First-principles data

Within r2SCAN+U, Ca3FeAlSi3O12 (Ia-3) is found to have a ΔHf of -3.18 eV per atom.
Within DFT-r2SCAN, Sm3Co2Ge4 (C2/m, #12) is found to have a N(EF) of 0.46 per eV per atom.
SrMg2Ga6 (Immm, #71) was studied in DFT-r2SCAN, where its mean Bader charge on strontium atoms equals 1.38 e, its mean Bader charge on magnesium atoms equals 1.57 e and its mean Bader charge on gallium atoms equals -0.75 e.
Mn2ZrSe4 (P4122) was studied in DFT-r2SCAN, where its ΔHf equals -1.17 eV per atom.
Ba3CuFe2O9 (C2/m, #12) was studied in r2SCAN+U, where its occupation n_2p per O atom equals 5.1 and its oxygen 2p band centre (filled states only, Fermi level at zero) equals -1.98 eV.
Ca8Ir2Cu (Cm, #8) was studied in DFT-r2SCAN, where its plasma energy equals 2.03 eV, its rms band velocity at the Fermi level equals 3.18 ×10⁵ m/s, its product of resistivity and mean free path equals 40.4 ×10⁻¹⁶ Ω m², its lowest plasma frequency ωp equals 1.79 eV, its maximum plasma frequency equals 2.34 eV and its resistivity scaling figure of merit ρλ for the best axis equals 30.4 ×10⁻¹⁶ Ω m².
Within DFT-r2SCAN, Eu3Pd2 (R-3, #148) is found to have a V/N of 27.6 Å3/atom. Experimentally, it has a volume of 28.34 Å³/atom (diffraction).
Within r2SCAN+U, Cs2Mn3InF12 (R-3m, #166) is found to have a mean atoms-in-molecules (AIM) basin volume for Cs of 40.8 Å3, a mean atoms-in-molecules (AIM) basin volume for Mn of 8.8 Å3, a mean atoms-in-molecules (AIM) basin volume for In of 11.2 Å3 and a mean atoms-in-molecules (AIM) basin volume for F of 16.0 Å3.
Within r2SCAN+rVV10, Rb5AsS4F2 (Amm2) is found to have a CBM effective mass of 1.10 m_0.
Within r2SCAN+rVV10, CaLa2HfAs4 (P2/m, #10) is found to have a worst-axis ρ0λ of 105 ×10⁻¹⁶ Ω m².
Ag2Se2O7 (C2/m, #12) was studied in DFT-r2SCAN, where its occupation n_4d per Ag atom equals 9.9, its band center ε_4d − E_VBM of occupied Ag states equals -1.30 eV, its occupation n_4p per Se atom equals 1.4, its band center ε_4p − E_VBM of occupied Se states equals -6.73 eV, its occupation n_2p per O atom equals 4.8 and its band center ε_2p − E_VBM of occupied O states equals -3.95 eV.
Within DFT-r2SCAN, NiCu4Zn4 (I4/mmm, #139) is found to have an interband ε2 at 3 eV of 11 and an interband ε2 at 5 eV of 6.2.